We ran DD-r²SCANH on tetragonal MgC2 (P42/mnm) and found that its difference between the lowest direct and fundamental band gaps (E_dir − Eg) in DD-r2SCANH is 0.18 eV.
We ran r²SCAN+rVV10 on rhombohedral AgTaO3 (R-3c) and found that its volume is 12.0 A^3/atom. In experiments on AgTaO3 (R3c), the volume is 12.10 Å³/atom (diffraction).